Computed values

With r2SCAN+U, we obtain for CuCoInO<sub>4</sub> (space group Imma) (remark: the magnetic order is undecided) a maximum local moment m<sub>max</sub> of 2.49 Bohr magnetons, a magnetisation μ<sub>0M</sub> of 0.00 T and a min(E<sub>non</sub>-FM) − E<sub>FM</sub> of -50.8 meV per magnetic atom.
With DFT-r2SCAN, we obtain for Hf<sub>4</sub>Mo<sub>3</sub>Mn<sub>5</sub> (space group P-6m2) a maximum local moment m<sub>max</sub> of 3.27 Bohr magnetons, a magnetisation μ<sub>0M</sub> of 0.00 T, an absolute spin polarisation at the Fermi level of 0.00 % and a min(E<sub>non</sub>-FM) − E<sub>FM</sub> of -193 meV per magnetic atom.
With BEEF-vdW, we obtain for monoclinic manganese tungstate (space group Cm, no. 8) a maximum local moment m<sub>max</sub> of 3.95 Bohr magnetons, a magnetisation μ<sub>0M</sub> of 0.00 T and a min(E<sub>non</sub>-FM) − E<sub>FM</sub> of -34 meV per magnetic atom. Measurements on MnWO4 (P2/c) find an ordered moment of 4.6 μB (for Mn, at a low temperature, by neutron powder diffraction, on a polycrystal).
Calculations on Co2PdBi (space group P3) with r2SCAN+rVV10 (remark: the magnetic order is undecided) yield a maximum local moment m<sub>max</sub> of 2.13 Bohr magnetons, a magnetisation μ<sub>0M</sub> of 0.64 T, an absolute spin polarisation at the Fermi level of 43 % and a min(E<sub>non</sub>-FM) − E<sub>FM</sub> of 0.0 meV per magnetic atom.
Calculations on BaNi<sub>2</sub>TiO<sub>6</sub> (space group I4/mcm) with r2SCAN+U (remark: the magnetic order is undecided) yield a maximum local moment m<sub>max</sub> of 1.11 Bohr magnetons, a magnetisation μ<sub>0M</sub> of 0.18 T, an absolute spin polarisation at the Fermi level of 29 % and a min(E<sub>non</sub>-FM) − E<sub>FM</sub> of 2 meV per magnetic atom.
Calculations on CaRuSb<sub>2</sub>Te<sub>6</sub> (space group Pmn2<sub>1</sub>) with DFT-r2SCAN (remark: the magnetic order is undecided) yield a maximum local moment m<sub>max</sub> of 0.23 Bohr magnetons, a magnetisation μ<sub>0M</sub> of 0.01 T, an absolute spin polarisation at the Fermi level of 17 % and a min(E<sub>non</sub>-FM) − E<sub>FM</sub> of 0.0 meV per magnetic atom.
Calculations on VSiO<sub>3</sub> (space group Cmcm) with r2SCAN+U yield a maximum local moment m<sub>max</sub> of 2.26 Bohr magnetons, a magnetisation μ<sub>0M</sub> of 0.00 T and a min(E<sub>non</sub>-FM) − E<sub>FM</sub> of -108 meV per magnetic atom.
Calculations on Sc2MnFeRu2 (space group Ama2) with DFT-r2SCAN yield a maximum local moment m<sub>max</sub> of 3.17 Bohr magnetons, a magnetisation μ<sub>0M</sub> of 0.00 T, an absolute spin polarisation at the Fermi level of 0.00 % and a min(E<sub>non</sub>-FM) − E<sub>FM</sub> of -24 meV per magnetic atom.
With DFT-r2SCAN, we obtain for SrSc<sub>2</sub>IrO<sub>6</sub> (space group P2<sub>1</sub>) a maximum local moment m<sub>max</sub> of 0.43 Bohr magnetons, a magnetisation μ<sub>0M</sub> of 0.00 T and a min(E<sub>non</sub>-FM) − E<sub>FM</sub> of -15 meV per magnetic atom.
Calculations on Ag3O (space group P-3m1) with DFT-r2SCAN (remark: the magnetic order is undecided) yield a maximum local moment m<sub>max</sub> of 0.26 Bohr magnetons, a magnetisation μ<sub>0M</sub> of 0.06 T, an absolute spin polarisation at the Fermi level of 65 % and a min(E<sub>non</sub>-FM) − E<sub>FM</sub> of -0.2 meV per magnetic atom.
With r2SCAN+rVV10, we obtain for MgMnTa2Se6 (space group R-3m) (remark: the magnetic order is undecided) a maximum local moment m<sub>max</sub> of 3.21 Bohr magnetons, a magnetisation μ<sub>0M</sub> of 0.17 T, an absolute spin polarisation at the Fermi level of 78 % and a min(E<sub>non</sub>-FM) − E<sub>FM</sub> of 0.0 meV per magnetic atom.
With DFT-r2SCAN, we obtain for Zn<sub>3</sub>RuO<sub>5</sub> (space group Pmm2) a maximum local moment m<sub>max</sub> of 0.92 Bohr magnetons, a magnetisation μ<sub>0M</sub> of 0.00 T and an absolute spin polarisation at the Fermi level of 13 %.